Computed values

NaBaYWO6 [F-43m] by PBEsol → lattice parameter along the a axis 8.275 Å, ρ 6.203 g/cm3, ⟨d_NN⟩ 2.155 Å
AgCaRh [Imma, orthorhombic] by r2SCAN → lattice parameter along the a axis 5.459 Å, length of lattice vector b 5.470 Å, c-axis lattice parameter 7.766 Å, ρ 7.184 g/cm3, ⟨d_NN⟩ 2.875 Å
silver indium selenide (AgInSe₂) [R3̄m, rhombohedral] by r2SCAN → lattice parameter along the a axis 3.963 Å, c-axis lattice parameter 19.90 Å, ρ 7.005 g/cm3, ⟨d_NN⟩ 2.805 Å [lab value: a = 3.947, c = 19.884 Å (α-NaFeO2 type, 300 K, high-pressure phase, metastable at 1 bar); AgInSe2 (chalcopyrite, I-42d): density 5.81 g/cm³ (X-ray)]
NbO₆Pb₂Ti [P4/mmm, tetragonal], biaxially strained by +2% in the (001) plane by r2SCAN → lattice parameter along the a axis 4.082 Å, c-axis lattice parameter 7.890 Å, ρ 8.226 g/cm3, ⟨d_NN⟩ 2.149 Å, shortest Nb nearest-neighbour distance 1.992 Å, longest Nb bond length in the first coordination shell 2.041 Å
CsIr₃Rb₂S₆ [Cm, monoclinic], biaxially strained by -2% in the (001) plane by HSE06 → lattice parameter along the a axis 6.300 Å, length of lattice vector b 10.91 Å, c-axis lattice parameter 7.616 Å, ρ 7.082 g/cm3, ⟨d_NN⟩ 2.593 Å, shortest Ir nearest-neighbour distance 2.367 Å
AuTlBr4 [C2/m], -2.25% biaxial strain in the (010) plane by r²SCAN+rVV10 → lattice parameter along the a axis 7.551 Å, length of lattice vector b 13.02 Å, c-axis lattice parameter 4.062 Å, ρ 6.364 g/cm3, ⟨d_NN⟩ 2.601 Å, shortest Au nearest-neighbour distance 2.452 Å
scheelite-type YVO4 [I41/a], -1% uniaxial strain along [001] by r2SCAN → lattice parameter along the a axis 5.042 Å, c-axis lattice parameter 11.09 Å, ρ 4.803 g/cm3, ⟨d_NN⟩ 1.828 Å, shortest V nearest-neighbour distance 1.722 Å, longest V bond length in the first coordination shell 1.722 Å [lab value: unstrained YVO4 (I41/a): a = 5.032, c = 11.233 Å (powder, synchrotron X-ray diffraction); unstrained YVO4 (zircon, I41/amd): density 4.25 g/cm³ (calculated from X-ray cell)]
MgCd3SeTe3 [Pmm2], +1% uniaxial strain along [010] by r2SCAN → lattice parameter along the a axis 4.596 Å, length of lattice vector b 4.559 Å, c-axis lattice parameter 12.63 Å, ρ 5.165 g/cm3, ⟨d_NN⟩ 2.757 Å, shortest Cd nearest-neighbour distance 2.703 Å
B₂FeNi₂Pd [Fmm2, orthorhombic] by r2SCAN (remark: not the ground state) → lattice parameter along the a axis 4.382 Å, length of lattice vector b 7.372 Å, c-axis lattice parameter 7.153 Å, ρ 8.660 g/cm3, ⟨d_NN⟩ 2.171 Å, average nearest-neighbor distance around Pd (CN = 15) 2.554 Å
GaAl2N3 [Imm2], +1% biaxial strain in the (001) plane by r2SCAN → lattice parameter along the a axis 3.153 Å, length of lattice vector b 9.458 Å, c-axis lattice parameter 4.361 Å, ρ 4.232 g/cm3, ⟨d_NN⟩ 1.902 Å, shortest N nearest-neighbour distance 1.890 Å
CdSSeZn [R3m, rhombohedral] by r2SCAN → lattice parameter along the a axis 4.060 Å, c-axis lattice parameter 40.33 Å, ρ 5.000 g/cm3, ⟨d_NN⟩ 2.438 Å
Ba2LaRuO6 [R-3], +2% uniaxial strain along [0001] by HSE06 (remark: not the ground state) → lattice parameter along the a axis 6.019 Å, c-axis lattice parameter 14.93 Å, ρ 6.493 g/cm3, ⟨d_NN⟩ 2.154 Å, shortest La nearest-neighbour distance 2.354 Å, longest La bond length in the first coordination shell 2.354 Å
CeFeGe₃ [I4mm, tetragonal], +1% uniaxial deformation along [001] by r2SCAN → lattice parameter along the a axis 4.251 Å, c-axis lattice parameter 9.987 Å, ρ 7.615 g/cm3, ⟨d_NN⟩ 2.433 Å, shortest Ge nearest-neighbour distance 2.248 Å, longest Ge bond length in the first coordination shell 2.311 Å [lab value: unstrained CeFeGe3 (I4mm): a = 4.337 Å (single crystal, 300 K, single-crystal X-ray diffraction)]
NRe₂ [P6₃/mmc, hexagonal] by r2SCAN → lattice parameter along the a axis 2.838 Å, c-axis lattice parameter 9.816 Å, ρ 18.74 g/cm3, ⟨d_NN⟩ 2.167 Å [lab value: a = 2.844, c = 9.796 Å]
AlCu [I41/amd] by r2SCAN → lattice parameter along the a axis 3.686 Å, c-axis lattice parameter 7.761 Å, ρ 5.702 g/cm3, ⟨d_NN⟩ 2.607 Å [lab value: AlCu (η, C2/m): density 5.31 g/cm³]
K2NiF4-type Ca2SiO4 [I4/mmm] by r2SCAN → lattice parameter along the a axis 3.566 Å, c-axis lattice parameter 11.64 Å, ρ 3.864 g/cm3, ⟨d_NN⟩ 1.941 Å [lab value: a = 3.564, c = 11.66 Å (α_HP); Ca2SiO4 (phase not stated): density 3.27 g/cm³ (monoclinic)]
Al₂CuIr [Cmme, orthorhombic] by r2SCAN → lattice parameter along the a axis 5.072 Å, length of lattice vector b 8.055 Å, c-axis lattice parameter 5.203 Å, ρ 9.677 g/cm3, ⟨d_NN⟩ 2.543 Å [lab value: a = 5.065 Å (X-ray powder diffraction, on the paper's own axes)]
F₄LuS₄Sc₃ [I4mm, tetragonal], biaxially strained by +2.25% in the (110) plane by r2SCAN → lattice parameter along the a axis 5.071 Å, c-axis lattice parameter 13.56 Å, ρ 4.902 g/cm3, ⟨d_NN⟩ 2.418 Å, shortest Sc nearest-neighbour distance 2.261 Å, longest Sc bond length in the first coordination shell 2.472 Å
Ba4InGa5Si2 [Imm2] by r2SCAN → lattice parameter along the a axis 4.381 Å, length of lattice vector b 20.68 Å, c-axis lattice parameter 7.645 Å, ρ 5.125 g/cm3, ⟨d_NN⟩ 2.831 Å
AlBaMgZn [F4̄3m, cubic], under an applied pressure of 1.5 GPa by r2SCAN → lattice parameter along the a axis 7.380 Å, ρ 4.197 g/cm3, ⟨d_NN⟩ 3.196 Å, avg. NN distance at the Ba site (8 neighbors) 3.196 Å
germanium monoxide (GeO) [P4/nmm, tetragonal] by r²SCAN+rVV10 → lattice parameter along the a axis 3.553 Å, c-axis lattice parameter 4.323 Å, ρ 5.395 g/cm3, ⟨d_NN⟩ 2.052 Å, average nearest-neighbor distance around Ge (CN = 4) 2.052 Å
LaO₂Y [R3̄m, rhombohedral], under an applied pressure of 3 GPa by r2SCAN → lattice parameter along the a axis 3.808 Å, c-axis lattice parameter 19.39 Å, ρ 5.316 g/cm3, ⟨d_NN⟩ 2.231 Å, shortest Y nearest-neighbour distance 2.159 Å, longest Y bond length in the first coordination shell 2.159 Å
AlCl₆Cs₂Li [Fm3̄m, cubic] by r2SCAN → lattice parameter along the a axis 10.10 Å, ρ 3.307 g/cm3, ⟨d_NN⟩ 2.633 Å, shortest Li nearest-neighbour distance 2.693 Å, longest Li bond length in the first coordination shell 2.693 Å
CaPtPb2O6 [Cmmm], +3% uniaxial strain along [100] by r2SCAN → lattice parameter along the a axis 7.793 Å, length of lattice vector b 10.58 Å, c-axis lattice parameter 3.462 Å, ρ 8.677 g/cm3, ⟨d_NN⟩ 2.117 Å, shortest Pt nearest-neighbour distance 1.999 Å
Ag₂Cu₂LaLuZn₆ [Imm2, orthorhombic], biaxially strained by +1.6% in the (010) plane by r2SCAN → lattice parameter along the a axis 5.308 Å, length of lattice vector b 8.495 Å, c-axis lattice parameter 9.335 Å, ρ 8.276 g/cm3, ⟨d_NN⟩ 2.653 Å, shortest Lu nearest-neighbour distance 2.979 Å
Na2YBiTe3Se [Pm], -2% biaxial strain in the (010) plane by r2SCAN → lattice parameter along the a axis 7.496 Å, length of lattice vector b 4.415 Å, c-axis lattice parameter 7.680 Å, ρ 5.562 g/cm3, ⟨d_NN⟩ 3.006 Å, shortest Bi nearest-neighbour distance 3.025 Å
AlNi₂Pd [P4/mmm, tetragonal], -1% uniaxial deformation along [001] by r2SCAN → lattice parameter along the a axis 3.635 Å, c-axis lattice parameter 3.685 Å, ρ 8.551 g/cm3, ⟨d_NN⟩ 2.570 Å, shortest Al nearest-neighbour distance 2.570 Å, longest Al bond length in the first coordination shell 2.588 Å
CoGe₄Hf₂TiV₄ [Amm2, orthorhombic] by r2SCAN → lattice parameter along the a axis 5.150 Å, length of lattice vector b 5.152 Å, c-axis lattice parameter 14.05 Å, ρ 8.534 g/cm3, ⟨d_NN⟩ 2.586 Å, shortest Hf nearest-neighbour distance 2.644 Å
Pb5Se3Te2 [Immm], at 2 GPa by r2SCAN → lattice parameter along the a axis 4.411 Å, length of lattice vector b 6.257 Å, c-axis lattice parameter 22.04 Å, ρ 8.342 g/cm3, ⟨d_NN⟩ 3.078 Å, shortest Se nearest-neighbour distance 3.036 Å
NiV₅ [Cmmm, orthorhombic], under an applied pressure of 3 GPa by r2SCAN → lattice parameter along the a axis 2.983 Å, length of lattice vector b 12.11 Å, c-axis lattice parameter 4.161 Å, ρ 6.926 g/cm3, ⟨d_NN⟩ 2.494 Å, shortest Ni nearest-neighbour distance 2.494 Å
NSc₂TiZn [P4/mmm, tetragonal] by r2SCAN → lattice parameter along the a axis 4.356 Å, c-axis lattice parameter 4.137 Å, ρ 4.595 g/cm3, ⟨d_NN⟩ 2.299 Å, average nearest-neighbor distance around Zn (CN = 12) 3.029 Å
SnTi₂ [P6₃/mmc, hexagonal] by r2SCAN → lattice parameter along the a axis 4.730 Å, c-axis lattice parameter 5.621 Å, ρ 6.540 g/cm3, ⟨d_NN⟩ 2.757 Å [lab value: a = 4.65 Å (hP6)]